DFT results

rVV10 gives an aluminum dopant on a tin site (next to 6 S) in ordered SnS1.2Se0.8 in Cm (substitution level 1/10) (remark: doubtful: it relaxed to a cell whose proportions differ from the given one's by over 8%) a theoretical maximum gap around the Fermi energy of 0.419 eV and a theoretical energy gap between occupied and unoccupied states of 0.000 eV. Experiment gives undoped SnS1.2Se0.8 (alloy, P-3m1) an optical gap of 1.71 eV (300 K, piezoreflectance).

PBEsol predicts that Li substituting for Au in YAuGa6 in P4/mmm (1 in 4) has a mean density of states in a window of roughly ±0.4 eV centred on EF of 0.259 states/eV per atom.